First-principles data

AlZr2C (C2/m); HSE03; calculated energy gap: 0.00 eV
Hf2SiGeO8 (C222); PBEsol; calculated energy gap: 3.49 eV
NbScO4 (I41/a); HISS; calculated energy gap: 5.87 eV [experiment: NbScO4 (P2/c): optical gap = 4.8 eV (from a fit with excitons, not a Tauc plot, at room temperature, by diffuse reflectance, on a powder)]
Be2MgS3 (Cc); HSE06; calculated energy gap: 4.13 eV
Al3B2As5 (Imm2), at the lattice parameters of Al3B2P5; r2SCANh; calculated energy gap: 0.95 eV
SiSe2 (Ibam), at 8 GPa; PBEsol; calculated energy gap: 0.99 eV [experiment: SiSe2 (phase not stated) at ambient pressure: band gap = 2.4 eV]
V4Mo (P-1); WC; calculated energy gap: 0.00 eV
NbTa2N3 (P-62c); HSE06; calculated energy gap: 0.00 eV
YTa2Rh3 (P4/mmm); HSEsol; calculated energy gap: 0.00 eV
Ga2NiCo (P4/mmm); HSE06; calculated energy gap: 0.00 eV
K2NaOBr (P4/mmm); r2SCAN; calculated energy gap: 1.71 eV
inverse spinel SnZn2O4 (Imma); HSE06; calculated energy gap: 2.80 eV
GaCu6Ge (P-6m2); HSE06; calculated energy gap: 0.00 eV
CsClF (I4/mmm); PBEsol; calculated energy gap: 3.19 eV
HfSc2C2 (Immm); HSE06; calculated energy gap: 0.00 eV
Cs2VI3F (Immm), +1% uniaxial strain along [010]; HSE06; calculated energy gap: 2.87 eV
FrFeF6 (R-3), on the lattice of FrOsF6; SCAN+rVV10; calculated energy gap: 2.19 eV
Ru2CaBGe2 (P4/mmm); HISS; calculated energy gap: 0.00 eV
Li2NaAs (R3m); LDA; calculated energy gap: 0.27 eV
BAl3AsSb3 (R3m); TASK; calculated energy gap: 0.25 eV
GaAuLa (Imm2); HISS; calculated energy gap: 0.00 eV
BiMgRbCl6 (P312); HSE06; calculated energy gap: 4.97 eV
perovskite ScLaO3, biaxial ε∥ = +1.6%, (001) plane; PBEsol; calculated energy gap: 3.90 eV [experiment: unstrained ScLaO3 (Pnma): band gap = 6.0 eV (onset of optical conductivity)]
Hf3WCN3 (Amm2); HISS+SOC; calculated energy gap: 0.00 eV